Crystal, Symmetry, System, Method, Remark, Result, experiment
Ba2Cu2S3O, #69, -, HSE12s, -, mean atomic volume 22.2 Å³ per atom, -
Cu3TaTe4, P-43m, "Se substituting for Te, 1 in 16", HSE06, doubtful: it includes the strain energy of another functional's geometry, substitution energy E_sub -0.50 eV, -
PtAg8, #139, -, BEEF-vdW, -, electronic density of states near the Fermi level (within about 0.4 eV) 0.232 states/eV per atom, -
Ru2Rh3Pt2, #12, -, r²SCAN, -, "electronic density of states near the Fermi level (within about 0.4 eV) 1.193 states/eV per atom; G_VRH 164.8 GPa; Hill Young's modulus EH 416.7 GPa; Poisson's ratio (Voigt–Reuss–Hill average) 0.264; speed of sound (longitudinal, polycrystalline) 5.821 km/s; polycrystalline shear wave velocity 3.294 km/s", -
BaMg6Zn4, #187, "neutral Mg interstitial (Mg_{i}), vs. pure elements, 33 atoms/cell", LDA, doubtful: it includes the strain energy of another functional's geometry, formation energy 1.20 eV, -
alpha-UH2O4, -, "Pu atom occupying a U lattice site (Pu_{U}), 1/8 substitution", r²SCAN, doubtful: it includes the strain energy of another functional's geometry, substitution energy E_sub 2.02 eV, -
Nb2TiSe6, -, "Cl atom occupying a Se lattice site (Cl_{Se}) (next to 1 Nb and 2 Ti) in a sheet, 1/18 substitution", PET-MAD-S 1.6 (machine-learned potential), -, substitution energy E_sub -1.16 eV, -
SnGe4, Imma, "Sb substituting for Sn, 1 in 6", r²SCAN+SOC, -, electronic density of states near the Fermi level (within about 0.4 eV) 0.195 states/eV per atom, -
CsRbAu2O2, #71, -, r²SCAN+D3(BJ)-ATM, -, heat of formation -0.94 eV/atom, -
BaSr2AlO, #47, "neutral O vacancy (V_{O}), supercell of 30 atoms", HISS, -, electronic density of states near the Fermi level (within about 0.4 eV) 0.646 states/eV per atom, -
Mg2CdZnTe4, #160, "(11-20) surface, film 4.5 angstroms in thickness", GGA-PBEsol, -, conduction band minimum below the vacuum level 3.20 eV, -
K2NaCrF6, Fm-3m, -, MACE-MPA-0 (machine-learned potential), -, mean atomic volume 15.3 Å³ per atom, "volume 14.17 Å³/atom (293 K, diffraction)"
La4GeAsS2, #10, "neutral S vacancy (V_{S}) (site 2 of 2), vs. pure elements, 32 atoms/cell", GGA-PBEsol, -, formation energy 4.76 eV, -
Hf3Ta2S5Se5, P3m1, "I substituting for S (site 1 of 5), 1 in 15", optB88-vdW, doubtful: it includes the strain energy of another functional's geometry, substitution energy E_sub 0.58 eV, -
Co2Pt3Ni, #123, "Fe atom occupying a Co lattice site (Fe_{Co}) (site 1 of 3), 12.5% Fe-doped", r²SCAN, -, electronic density of states near the Fermi level (within about 0.4 eV) 0.876 states/eV per atom; spin polarization near the Fermi level -61.03 %; net spin magnetization integrated over the cell 25.7 Bohr magnetons; largest local magnetic moment (spin contribution) 3.382 Bohr magnetons, -
UPtGa5, #123, "Al atom occupying a Ga lattice site (Al_{Ga}) (12-fold site), 20% Al-doped", WC, not the ground state, electronic density of states near the Fermi level (within about 0.4 eV) 0.956 states/eV per atom; spin polarization near the Fermi level 34.63 %; net spin magnetization integrated over the cell 0.741 Bohr magnetons; largest local magnetic moment (spin contribution) 0.721 Bohr magnetons, -
MoSi2-type Au2Al, I4/mmm, "(101) surface, 9.3 Å film", SevenNet-l3i5 (machine-learned potential), -, surface energy σ 0.80 J m⁻², -
AgSbSe, #62, -, r²SCAN, -, lattice parameter a 12.83 Å; b 4.337 Å; c-axis length 6.368 Å; theoretical density 5.785 g cm⁻³; nearest-neighbor distance averaged over all atoms 2.594 Å; minimum atomic pair distance r_min 2.570 Å, -
BaPdSn, #198, "(001) surface, film 10.6 angstroms in thickness", GGA-PBEsol, -, electronic density of states near the Fermi level (within about 0.2 eV) 0.623 states/eV per atom, -
Zr3SiO8, #121, "neutral Zr vacancy (V_{Zr}) (8-fold site), vs. pure elements, 24 atoms/cell", OFR2, doubtful: it includes the strain energy of another functional's geometry, formation energy 16.82 eV, -
Pt2Sn, #139, "(100) surface, film 3.9 angstroms in thickness", r²SCAN, -, surface energy σ 1.46 J m⁻², -
MgGa3, I4/mmm, "Li substituting for Ga (site 1 of 2), 3.7% Li", r²SCAN, -, electronic density of states near the Fermi level (within about 0.4 eV) 0.346 states/eV per atom, -
CsInVCl6, #149, "(11-20) surface, film 6.5 angstroms in thickness", HSE06, not the ground state, largest local magnetic moment (spin contribution) 2.526 Bohr magnetons, -
SnZnGe2O6, #15, -, MACE-MPA-0 (machine-learned potential), -, mean atomic volume 15.4 Å³ per atom, -
Si3GeS4, #8, -, r²SCAN+D3(BJ), -, average bond length from Si to its 4 closest atoms 2.264 Å; average bond length from Ge to its 4 closest atoms 2.325 Å, -
MgMoF6, #163, "vanadium atom occupying a Mo lattice site, 1/6 substitution", HSE06, -, calculated HOMO-LUMO energy gap ΔEHL 1.738 eV; net spin magnetization integrated over the cell 11 Bohr magnetons; largest local magnetic moment (spin contribution) 1.295 Bohr magnetons, -
ZnIn2S4, #160, "2D slab, 1 monolayer", r²SCAN+D3(BJ), doubtful, workfunction 4.08 eV, -
SrZnGa2, #63, "(001) surface, film 10.1 angstroms in thickness", HSE06, -, workfunction 4.01 eV, -
Sn2GeSi2, #12, "(110) surface, 8.2 Å slab, dangling bonds saturated with H", HSE06, -, calculated minimum direct band gap 2.081 eV, -
Sc5Ge3, #69, "neutral H in an interstitial position (H_{i}), supercell of 32 atoms", r²SCAN+D3(BJ)-ATM, -, electronic density of states near the Fermi level (within about 0.4 eV) 0.907 states/eV per atom, -
Sn2Ge3SiN8, Imm2, "neutral Sn vacancy, 28-atom cell", GGA-PBEsol, -, net spin magnetization integrated over the cell 3.985 Bohr magnetons, -
Ti3Nb3Ge2Si, #189, -, GGA-PBEsol, -, K0 176 GPa, -